First-principles data

PBEsol gives AlSb (aluminum antimonide) (+4.5% biaxial strain in the (001) plane) a shear modulus (Hill average) of 27.59 GPa, a Young's modulus (Hill average) of 68.43 GPa, an energy relative to the unstrained cell of 27.30 meV/atom, a mean in-plane stress, positive in tension of 3.150 GPa and a Poisson's ratio (Hill average) of 0.240. As measured, unstrained AlSb (F-43m) has a shear modulus of 32.5 GPa (isotropic average), a Young's modulus of 83 GPa (polycrystal, 298 K) and a Poisson's ratio of 0.26 (polycrystal, 298 K).
WC predicts that cubic cesium silver bismuth bromide has a shear modulus (Hill average) of 10.00 GPa, a Young's modulus (Hill average) of 26.74 GPa, an elastic constant C11 of 51.05 GPa, an elastic constant C12 of 15.52 GPa and an elastic constant C44 of 6.67 GPa. Experimentally, it has a Young's modulus of 22.6 GPa, a C11 of 44.5 GPa (by inelastic x-ray scattering, on a single crystal), a C12 of 17.63 GPa (single crystal, inelastic X-ray scattering) and a C44 of 10.1 GPa (single crystal, 293 K, Brillouin light scattering).
PET-OMAD-S (machine-learned potential) predicts that K3LiI4 (Pm-3m) has a shear modulus (Hill average) of 6.38 GPa, a Young's modulus (Hill average) of 16.54 GPa, a highest zone-centre vibration of the computed cell of 124.4 cm⁻¹, a Poisson's ratio (Hill average) of 0.297, a longitudinal speed of sound in a polycrystal of 2.580 km/s and a transverse speed of sound in a polycrystal of 1.387 km/s.
PBEsol gives cubic strontium fluoride (Fm-3m) (at 3 GPa) a shear modulus (Hill average) of 36.51 GPa, a Young's modulus (Hill average) of 96.06 GPa, an elastic constant C11 of 140.4 GPa, an elastic constant C12 of 59.98 GPa and an elastic constant C44 of 34.24 GPa. Measurements on SrF2 (Fm-3m) at ambient pressure find a Young's modulus of 89 GPa. Measurements on SrF2 (fluorite, Fm-3m) at ambient pressure find a shear modulus of 34.6 GPa (300 K, Hill average of single-crystal constants, ultrasonic pulse), a C11 of 123.5 GPa (single crystal, 300 K, ultrasonic), a C12 of 43.05 GPa (single crystal, 300 K, ultrasonic) and a C44 of 31.28 GPa (single crystal, 300 K, ultrasonic).
PBEsol gives ScAl2N3 (I-4m2) (-0.5% uniaxial strain along [110]) a shear modulus (Hill average) of 69.25 GPa, a Young's modulus (Hill average) of 184.1 GPa, an energy relative to the unstrained cell of 0.108 meV/atom, a uniaxial stress, positive in tension of -0.573 GPa and a Poisson's ratio (Hill average) of 0.330.
optB88-vdW gives PbF2 (lead fluoride) (Fm-3m) a shear modulus (Hill average) of 26.36 GPa, a Young's modulus (Hill average) of 70.97 GPa, an elastic constant C11 of 112.2 GPa, an elastic constant C12 of 59.39 GPa and an elastic constant C44 of 26.34 GPa. As measured, it has a shear modulus of 22.43 GPa (fluorite, 298 K, Hill average of single-crystal elastic constants, resonance), a Young's modulus of 60.6 GPa (β), a C11 of 96.1 GPa (at room temperature), a C12 of 47.2 GPa (cubic, single crystal, 300 K) and a C44 of 24.54 GPa (cubic, single crystal, 300 K).
PBEsol predicts that Ca2ZnN2 (I4/mmm) has a shear modulus (Hill average) of 48.10 GPa, a Young's modulus (Hill average) of 122.1 GPa, an elastic constant C11 of 161.0 GPa, an elastic constant C12 of 35.61 GPa and an elastic constant C13 of 44.26 GPa.
r2SCAN predicts that rock-salt MgSe (Fm-3m) has a shear modulus (Hill average) of 46.96 GPa, a Young's modulus (Hill average) of 114.2 GPa, an elastic constant C11 of 126.0 GPa, an elastic constant C12 of 37.66 GPa and an elastic constant C44 of 48.90 GPa.
PET-OMAD-S (machine-learned potential) predicts that VZn3 (Pm-3m) (at 4 GPa) has a shear modulus (Hill average) of 72.78 GPa, a Young's modulus (Hill average) of 186.5 GPa, an elastic constant C11 of 210.8 GPa, an elastic constant C12 of 107.9 GPa, an elastic constant C44 of 91.84 GPa and a Poisson's ratio (Hill average) of 0.281.
PBEsol predicts that rutile magnesium fluoride (P42/mnm) (at 3 GPa) has a shear modulus (Hill average) of 52.37 GPa, a Young's modulus (Hill average) of 136.4 GPa, an elastic constant C11 of 148.9 GPa, an elastic constant C12 of 110.2 GPa and an elastic constant C13 of 75.48 GPa. Measurements on MgF2 (P42/mnm) at ambient pressure find a shear modulus of 53.9 GPa, a Young's modulus of 114.37 GPa (ceramic, Irtran 1, hot-pressed) and a C11 of 138 GPa (single crystal). Measurements on MgF2 (tetragonal, P42/mnm) at ambient pressure find a C12 of 87 GPa (single crystal, 298 K) and a C13 of 61.5 GPa (single crystal, 298 K).
PET-OMAD-S (machine-learned potential) gives ordered In0.5Al0.5N (R3m) a shear modulus (Hill average) of 72.88 GPa, a Young's modulus (Hill average) of 189.6 GPa, an elastic constant C11 of 265.5 GPa, an elastic constant C12 of 101.3 GPa, an elastic constant C13 of 90.09 GPa and an elastic constant C33 of 338.4 GPa.
PET-OMat-S (machine-learned potential) gives Ta2Nb3 (R-3m) a shear modulus (Hill average) of 20.37 GPa, a Young's modulus (Hill average) of 58.83 GPa, an elastic constant C11 of 196.9 GPa, an elastic constant C12 of 155.4 GPa, an elastic constant C13 of 166.2 GPa and an elastic constant C33 of 200.8 GPa.
SevenNet-0 (machine-learned potential) gives HfWVC2 (R3m) a shear modulus (Hill average) of 81.96 GPa, a Young's modulus (Hill average) of 223.1 GPa, an elastic constant C11 of 368.1 GPa, an elastic constant C12 of 183.9 GPa, an elastic constant C13 of 221.6 GPa and an elastic constant C33 of 438.2 GPa.
PBEsol predicts that rock-salt RbH (Fm-3m) has a shear modulus (Hill average) of 9.15 GPa, a Young's modulus (Hill average) of 22.07 GPa, an elastic constant C11 of 28.40 GPa, an elastic constant C12 of 4.59 GPa, an elastic constant C44 of 7.66 GPa and a highest zone-centre vibration of the computed cell of 579.4 cm⁻¹.
PBEsol predicts that L12 AgPt3 (remark: doubtful) has a shear modulus (Hill average) of 74.86 GPa, a Poisson's ratio (Hill average) of 0.359, a longitudinal speed of sound in a polycrystal of 4.254 km/s, a transverse speed of sound in a polycrystal of 1.993 km/s and an elastic Debye temperature of 269.3 K.
PET-MAD-S 1.6 (machine-learned potential) predicts that Ta3HfC4 (Pm-3m) has a shear modulus (Hill average) of 151.4 GPa, a Young's modulus (Hill average) of 378.3 GPa, an elastic constant C11 of 599.5 GPa, an elastic constant C12 of 77.85 GPa, an elastic constant C44 of 103.5 GPa and a Poisson's ratio (Hill average) of 0.249.
PET-OMAD-S (machine-learned potential) predicts that TiAlN2 (P-4m2) has a shear modulus (Hill average) of 79.79 GPa, a Young's modulus (Hill average) of 210.7 GPa, an elastic constant C11 of 329.3 GPa, an elastic constant C12 of 94.51 GPa, an elastic constant C13 of 159.8 GPa and an elastic constant C33 of 269.4 GPa. Experiment gives Ti0.5Al0.5N (alloy) a Young's modulus of 450 GPa (film, approximate, sputtered coating, residual stress -1.5 GPa).
PBEsol gives nitratine (sodium nitrate) (R-3c) a shear modulus (Hill average) of 13.94 GPa, a Young's modulus (Hill average) of 36.01 GPa, an elastic constant C11 of 62.43 GPa, an elastic constant C12 of 22.44 GPa, an elastic constant C13 of 18.59 GPa and an elastic constant C33 of 31.80 GPa. Experimentally, it has a shear modulus of 12 GPa (nitratine, single crystal, 298 K, isotropic average), a C11 of 56.81 GPa (ultrasonic), a C12 of 21 GPa (by ultrasonic pulse echo, on a single crystal), a C13 of 19.3 GPa (nitratine, single crystal, 298 K) and a C33 of 32.84 GPa (ultrasonic).
PET-OMat-S (machine-learned potential) gives ordered Sc0.5In0.5N (P4/nmm) (2 + 2 superlattice) a shear modulus (Hill average) of 108.3 GPa, a Young's modulus (Hill average) of 269.9 GPa, a Poisson's ratio (Hill average) of 0.246, a longitudinal speed of sound in a polycrystal of 7.125 km/s, a transverse speed of sound in a polycrystal of 4.133 km/s and an elastic Debye temperature of 591.6 K.
MACE-MPA-0 (machine-learned potential) gives Ni3Y2S2 (R-3m) a shear modulus (Hill average) of 26.92 GPa, a Young's modulus (Hill average) of 72.18 GPa, an elastic constant C11 of 118.7 GPa, an elastic constant C12 of 57.86 GPa, an elastic constant C13 of 54.86 GPa and an elastic constant C33 of 107.6 GPa.
PBEsol predicts that rhombohedral germanium telluride (at 4.5 GPa) has a shear modulus (Hill average) of 48.05 GPa, a Young's modulus (Hill average) of 116.7 GPa, an elastic constant C11 of 140.0 GPa, an elastic constant C12 of 27.09 GPa, an elastic constant C13 of 47.19 GPa and an elastic constant C33 of 94.25 GPa. Experimentally, GeTe (R3m) at ambient pressure has a shear modulus of 23.4 GPa (ultrasonic pulse-echo time of flight) and a Young's modulus of 50.9 GPa (resonant ultrasound spectroscopy at room temperature).
PET-OMAD-S (machine-learned potential) gives HgZnS2 (P3m1) a shear modulus (Hill average) of 22.08 GPa, a Young's modulus (Hill average) of 59.49 GPa, an elastic constant C11 of 89.39 GPa, an elastic constant C12 of 49.95 GPa, an elastic constant C13 of 46.77 GPa and an elastic constant C33 of 123.2 GPa.
PET-OMAD-S (machine-learned potential) predicts that Al3PAs2 (P3m1) has a shear modulus (Hill average) of 37.15 GPa, a Young's modulus (Hill average) of 95.12 GPa, an elastic constant C11 of 130.0 GPa, an elastic constant C12 of 48.07 GPa, an elastic constant C13 of 38.72 GPa and an elastic constant C33 of 138.2 GPa.
PET-OMAD-S (machine-learned potential) gives YTaS4 (P2/c) a shear modulus (Hill average) of 30.15 GPa, a Young's modulus (Hill average) of 80.07 GPa, a Poisson's ratio (Hill average) of 0.328, a longitudinal speed of sound in a polycrystal of 4.742 km/s, a transverse speed of sound in a polycrystal of 2.400 km/s and an elastic Debye temperature of 290.1 K.